Calculated properties

crystal, symmetry, theory, result, experimental value
L12 PbPd₃, -, the RPA on formation and cohesion (on PBEsol's orbitals), RPA cohesive energy 3.71 eV per atom; RPA formation energy -0.35 eV per atom, formation enthalpy = -118.4 kJ/mol (high-temperature direct synthesis calorimetry)
As₂RbSbZn₄, P4/nmm, r²SCAN, net spin moment 0.0 Bohr magnetons per atom, -